Computed values

NbW2VS8 [No. 25]
functional: PBE+D3(BJ)
net magnetic moment μ: 0.1 μ_B/atom

PbTiO3 [Pm-3m], on the lattice of PbZrO3
functional: GW (G₀W₀@LDA)
calculated electronic band gap: 2.5 eV

Zr2HfSiO8 [I-4m2]
functional: DFT-PBE
electron effective mass m*: 1.23 mₑ

CuPb2B2O6 [No. 166], at 12 GPa
functional: DFT-r2SCAN
net magnetic moment μ: 0.1 μ_B/atom

Ta2MoLi [Fm-3m]
functional: DFT-r2SCAN
remark: doubtful
average band velocity magnitude at E_F: 3.992 10⁵ m/s

Nb3AsP2 [No. 8], -1% biaxial strain in the (010) plane
functional: DFT-PBEsol
energy relative to the unstrained structure: 2.921 meV/atom
average in-plane stress (σ_xx + σ_yy)/2 (tensile > 0): -2.864 GPa

GaFe2N3 [No. 44], -1.2% biaxial strain in the (100) plane
functional: DFT-r2SCAN
D(E) averaged from about 0.2 eV below to about 0.2 eV above E_F: 0.429 states/eV per atom

Co3Pt2PdO6 [No. 12], at 16 GPa
functional: DFT-r2SCAN
calculated electronic band gap: 0.0 eV

CuInO [No. 13], +4.5% uniaxial strain along [100]
functional: DFT-PBEsol
remark: doubtful
uniaxial stress (tension positive): 0.916 GPa

ordered Mg0.5Zn0.5O [No. 26], -0.8% uniaxial strain along [100]
functional: DFT-PBEsol
maximum first-shell O–neighbour separation r_max: 1.986 Å
average Poisson strain: 0.294 %

TiZrBa2O6 [No. 99]
functional: rigid-ion Morse (force field)
remark: doubtful; without LO-TO splitting
highest optical phonon frequency at Γ: 855 1/cm

PbHfCs4Cl12 [No. 166]
functional: DFT-PBE
V/N: 34 Å³ per atom

B1 muriate of potash, -3.6% biaxial strain in the (001) plane
functional: DFT-PBEsol
V/N: 29 Å³ per atom
experimental value: unstrained KCl (Fm-3m): volume 31.08 Å³/atom (298 K, diffraction)

Cu2MnF8 [P21/c]
functional: PBE+U
max. atomic spin moment m_s: 3.210 Bohr magnetons

ScCu3Se3 [R-3], -1.5% biaxial strain in the (0001) plane
functional: DFT-r2SCAN
hole effective mass (harmonic mean over directions): 0.336 mₑ
energy relative to the unstrained structure: 4.062 meV/atom
average in-plane stress (σ_xx + σ_yy)/2 (tensile > 0): -2.242 GPa

sodium hexafluorobismuthate (NaBiF6) [No. 225]
functional: DFT (LDA)
electron effective mass m*: 0.92 mₑ